First-principles data

Sn4Si3GeO16 (Pmm2, #25) was studied in LDA (remark: doubtful: it includes the strain energy of another functional's geometry), where its formation energy from the elements equals -2.25 eV/atom.
Within PET-MAD-S 1.6 (machine-learned potential), ZnCdCaSb2 (P3m1, #156) is found to have a formation energy from the elements of -0.56 eV/atom.
Within PBE+D4, Sb6Te5Se (P3m1, #156) is found to have a formation energy from the elements of -0.13 eV/atom.
Within PBE, GeSiO4 (100) (Cmmm, #65) (film thickness 6.1 Å) is found to have an EA of 5.07 eV.
SnSi2Ge3 (Imm2, #44) was studied in SevenNet-l3i5 (machine-learned potential), where its formation energy from the elements equals 0.03 eV/atom.
Within PET-OMat-S (machine-learned potential), a neutral P-site vacancy (next to 3 Al and 1 Ga) in Al4GaP5 (Imm2, #44) (30-atom supercell, elemental reference states) is found to have an E_f of 3.67 eV.
The (111) surface of Pt3Cd (Pm-3m) (11.5 Å film) was studied in vdW-DF-C09, where its D(E) averaged from about 0.2 eV below to about 0.2 eV above E_F equals 1.001 states/eV per atom.
An Al substitutional on Si (next to 4 Si) in Si4Ge3Sn (P3m1, #156) (6.25% Al-doped) was studied in rev-vdW-DF2, where its D(E) averaged from about 0.4 eV below to about 0.4 eV above E_F equals 0.096 states/eV per atom.
Within r2SCAN, a neutral Al-site vacancy (site 4 of 4) in Al9Nb2Ta (Immm, #71) (36-atom supercell, elemental reference states) is found to have an E_f of 2.42 eV.
Within LAK, a 2D form of α-germanium selenide (N = 3 layers) is found to have an ionisation energy of 4.65 eV. Experimentally, GeSe (orthorhombic layered, Pnma) has an ionisation energy of 5.48 eV (XPS).
rock salt tantalum carbide (001) (Fm-3m, #225) (film thickness 6.7 Å) was studied in MS2, where its work function Φ equals 3.46 eV. As measured, it has a work function of 4.3 eV ((001) face, experiment quoted from Aizawa).
Ti2CO (R-3m, #166) was studied in MACE-MPA-0 (machine-learned potential), where its bulk modulus K equals 213 GPa.
Within HSE06, SnGeTe2 (010) (Cm, #8) (film thickness 6.5 Å) is found to have a calculated E_gap of 0.56 eV.
cubic potassium manganese fluoride was studied in PBEsol, where its largest atomic spin magnetic moment equals 4.366 μ_B. Measurements on it find an ordered moment of 5 μB (perovskite, for Mn).
A (110)-oriented slab of zirconium silicate (~9 Å thick, outermost O replaced by S) was studied in r2SCAN, where its ionisation energy equals 6.74 eV.
A (11-20)-oriented slab of PbSrCl4 (≈8-Å-thick layer, film plane {110} in the underlying cubic frame, outermost Pb exchanged for Hg) was studied in PBE0@PBE, where its calculated lowest direct bandgap equals 4.302 eV.
AlCuNi (P3m1, #156) was studied in PET-OMat-S (machine-learned potential), where its volume per atom equals 12.4 Å³/atom.
A neutral N-site vacancy in rock salt hafnium nitride (Fm-3m, #225) (32-site supercell, μ_N at the N-rich limit) was studied in PBEsol (remark: doubtful), where its E_f equals 3.38 eV.
NiRuGe2 (100) (P21, #4) (film thickness 9.4 Å) was studied in PBE, where its work function Φ equals 4.49 eV.
A neutral Zr-site vacancy (site 2 of 2) in Zr3HfO8 (I-42m, #121) (24-atom supercell, elemental reference states) was studied in PBE (remark: doubtful: it includes the strain energy of another functional's geometry), where its E_f equals 16.37 eV.
Hf2TiC3 (P-3m1) was studied in PBE, where its a-axis lattice constant equals 3.225 Å and its c equals 7.866 Å.
Hf2S3Se (Cm, #8) was studied in r²SCAN+D3(BJ) (remark: doubtful), where its conduction-band effective mass equals 0.58 m₀.
Within PBEsol, a neutral In-site vacancy (next to 3 As and 1 P) in GaIn2PAs2 (Cm, #8) (36 atoms per supercell) is found to have a mean radial displacement of the defect's first coordination shell (positive outward) of -0.333 Å and a max. displacement of host atoms of 0.410 Å.
Within HSE06+D3(BJ), a Sb substitutional on Se (next to 4 Mg) in ZnMgSe2 (P3m1, #156) (1 of 16 replaced) is found to have a calculated largest spacing between adjacent energy levels near the Fermi level of 0.952 eV, a calculated HOMO-LUMO energy gap ΔE_HL of 0.000 eV, a net magnetic moment of the simulation cell (spin only) of 1 μ_B and a largest atomic spin magnetic moment of 0.344 μ_B.